First-principles data

Ag2Ga [P-62m], at 3 GPa by LDA -> calculated band gap 0.00 eV
hafnium platinum sulfide HfPtS$_4$ [P2/m], +1% biaxial strain parallel to (100) by PET-OMAD-S+D3(BJ) (machine-learned potential) -> min. optical phonon freq. at Γ (imag. as negative) -70.94 cm-1
cobalt manganese tin oxide CoMn$_2$SnO$_6$ [R3] by r²SCAN+rVV10 -> magnetic moment 1.10 Bohr magnetons per atom
iron cobalt silicide Fe$_3$Co$_3$Si$_2$ [R3m], +0.5% biaxial strain parallel to (0001) by BLYP -> calculated band gap 0.00 eV
ordered Zr$_{0.5}$Ti$_{0.5}$O$_2$ [C2/m], -1% biaxial strain parallel to (001) by rigid-ion Morse (force field) -> V/N 12.7 Å³ per atom
zincblende InBi by PBE+D3(BJ) -> V/N 38.2 Å³ per atom [measured: InBi (P4/nmm): volume 29.88 Å³/atom (diffraction)]
Sb$_2$Te$_3$ [R-3m], under uniaxial strain of +1.5% in the [11-20] direction by PET-OMat-S+D3(BJ) (machine-learned potential) -> V/N 32.0 Å³ per atom [measured: unstrained Sb2Te3 (R-3m): volume 31.97 Å³/atom (302 K, diffraction)]
Pb2TiSnO6 [P4mm] by PBEsol (remark: without LO-TO splitting) -> maximum zone-center phonon frequency (no LO-TO splitting) 730 cm-1